DFT results

| crystal | space group | case | method | remark | result | expt. |
|---|---|---|---|---|---|---|
| Co3Ag2Al | C2/m | - | SOGGA | doubtful: it includes the strain energy of another functional's geometry | energy of formation 0.15 eV per atom | - |
| NbVMo$_6$ | No. 123 | Re$_{\mathrm{Mo}}$ center (site 2 of 3), 1 in 24 | vdW-DF-cx | - | density of states within about 0.4 eV of the Fermi level 0.543 states/eV per atom | - |
| MgPdF$_6$ (10$\bar{1}$0) surface | No. 148 | 7.2 Å film | HISS | doubtful: it includes the strain energy of another functional's geometry | surface energy 1.77 J/m² | - |
| Zr$_4$CuAs | No. 124 | Au$_{\mathrm{Cu}}$ center, 1 in 4 | r2SCAN+SOC | doubtful: it includes the strain energy of another functional's geometry | substitution energy -1.15 eV | - |
| Ti$_2$W | No. 139 | B$_{\mathrm{i}}^{×}$ center, 27-atom cell, Ti-rich | HSE06 hybrid DFT | doubtful: it includes the strain energy of another functional's geometry | defect formation energy -0.60 eV | - |
| At$_2$Br | - | two-dimensional (2D) nanosheet | HSE06 hybrid DFT | doubtful: the cell may not be fully relaxed | calculated widest gap near the Fermi level 2.273 eV; calculated gap between filled and empty levels 2.273 eV | - |
| VPt3Zn2 | P4/mmm | (110) surface, 7.8 Å film | DFT-LDA | - | calculated band gap 0.00 eV | - |
| Hf$_2$NbTi$_2$C$_5$ | No. 166 | vanadium on the Ti site, 1 in 8 | r2SCAN+SOC | doubtful: it includes the strain energy of another functional's geometry | substitution energy 1.28 eV | - |
| YTl$_2$InBr$_6$ | No. 146 | Pb$_{\mathrm{Tl}}$ center (site 2 of 2), 1 in 6 | DFT-LDA | - | net spin moment of the cell 1 μB; largest spin moment on one atom 0.139 μB | - |
| Ag$_2$CuTiS$_4$ | No. 121 | V$_{\mathrm{Ti}}^{×}$ center, 40-atom cell, from the pure elements | HSE06 hybrid DFT | doubtful: it includes the strain energy of another functional's geometry | defect formation energy 7.90 eV | - |
| Tl$_2$HfSe$_3$ | No. 11 | two-dimensional (2D) nanosheet, 1 layer | HISS+SOC | - | calculated smallest direct gap 1.653 eV | - |
| Fe$_2$Ni | No. 62 | - | PET-OMat-S (machine-learned potential) | - | bulk modulus 146 GPa | Fe2Ni (alloy, Fm-3m): bulk modulus 101.6 GPa (298 K, adiabatic) |
| Ti$_3$Mo$_2$Pt (010) surface | No. 65 | 19.9 Å film | GGA-PBEsol | - | density of states within about 0.2 eV of the Fermi level 0.997 states/eV per atom | - |
| Dy$_3$PdIn$_5$ | No. 189 | - | GGA-PBEsol | - | calculated band gap 0.00 eV | - |
| CoPt$_8$ (100) surface | No. 139 | 4.1 Å film | HSE06 hybrid DFT | - | density of states within about 0.2 eV of the Fermi level 0.559 states/eV per atom; largest spin moment on one atom 2.488 μB | - |
| TiMoC$_2$ | No. 166 | Nb$_{\mathrm{Mo}}$ center, 1 in 7 | rMS-RPBEl | doubtful: it includes the strain energy of another functional's geometry | substitution energy -1.25 eV | - |
| Y3Ag2Si4 | C2/m | - | r2SCAN meta-GGA | - | lattice constant a 10.75 Å; lattice constant b 4.227 Å; lattice constant c 8.218 Å | - |
| NiAl$_4$ (110) surface | No. 139 | 5.9 Å film | SOGGA | - | work function 4.48 eV | - |
| ScTi$_3$Co$_2$Ni$_6$ | No. 8 | - | r2SCAN meta-GGA | doubtful: a missing or small moment may come from starting with too little spin, or none | energy of formation -0.32 eV per atom | - |
| ordered Mg$_{2.5}$Zn$_{0.5}$Ag | No. 55 | Ga$_{\mathrm{Zn}}$ center, 1 in 4 | r2SCAN+D3(BJ)-ATM | - | density of states within about 0.4 eV of the Fermi level 0.273 states/eV per atom | - |
| HfWO$_4$ (100) surface | No. 129 | 7.1 Å film | r2SCAN meta-GGA | doubtful: the cells may differ in a second way, such as a distortion that only some of them made, so their differences needn't come from the stated change | shortest distance between two atoms 1.960 Å | - |
| La$_6$RhCo$_2$ | No. 162 | - | GGA-PBEsol | - | density of states within about 0.2 eV of the Fermi level 1.067 states/eV per atom | - |
| Hf$_4$Zr$_2$TiN$_7$ | No. 160 | - | PET-OMat-S (machine-learned potential) | - | shear modulus (Hill average) 142.3 GPa; Young's modulus (Hill average) 357.5 GPa; elastic constant C11 425.0 GPa; elastic constant C12 146.4 GPa; elastic constant C13 165.2 GPa; elastic constant C33 395.2 GPa | - |
| CoNi$_7$ | No. 225 | B$_{\mathrm{i}}^{×}$ center, 32-atom cell | r2SCAN meta-GGA | - | density of states within about 0.4 eV of the Fermi level 1.031 states/eV per atom; spin polarisation near the Fermi level -71.07 %; net spin moment of the cell 25.5 μB; largest spin moment on one atom 1.903 μB | - |
| Zr$_3$InN | No. 63 | V$_{\mathrm{In}}^{×}$ center, 30-atom cell | HSE06 hybrid DFT | - | density of states within about 0.4 eV of the Fermi level 0.459 states/eV per atom | - |
| Pt$_4$Zn$_3$Ga (100) surface | No. 139 | 8.0 Å film | HSE06 hybrid DFT | - | work function 4.66 eV | - |
| Fe$_9$Co$_2$Pt | No. 123 | Pt$_{\mathrm{Fe}}^{×}$ center (next to 4 Co and 10 Fe), 24-atom cell, from the pure elements | GGA-PBEsol | - | defect formation energy 0.07 eV | - |
| Sc$_2$ZrCoCu$_2$Al$_3$ | No. 38 | V$_{\mathrm{Zr}}^{×}$ center, 36-atom cell | r2SCAN meta-GGA | - | density of states within about 0.4 eV of the Fermi level 0.771 states/eV per atom | - |
| Zr$_2$N$_2$O | No. 12 | - | SevenNet-0 (machine-learned potential) | - | volume 12.5 Å³ per atom | - |
| LaPd4Ge2 | P42/mnm | (001) surface, 7.9 Å film | WC | - | density of states within about 0.2 eV of the Fermi level 0.771 states/eV per atom | - |
| Fe$_3$Pt$_2$ | - | slab model of the (001) surface, about 9 Å thick ({100} on the underlying cubic axes), with Co for the outermost Fe | PBEsol+DMFT | - | largest lasting moment of a d shell in the paramagnet 2.607 μB; largest instantaneous moment of a d shell 2.836 μB | - |
| Cs$_2$ClF | No. 123 | - | SevenNet-l3i5+D3(BJ) (machine-learned potential) | doubtful: the cell and its end members may not have kept one structure | energy of mixing from CsF and CsCl in the Fm-3m structure 75.98 meV/atom | - |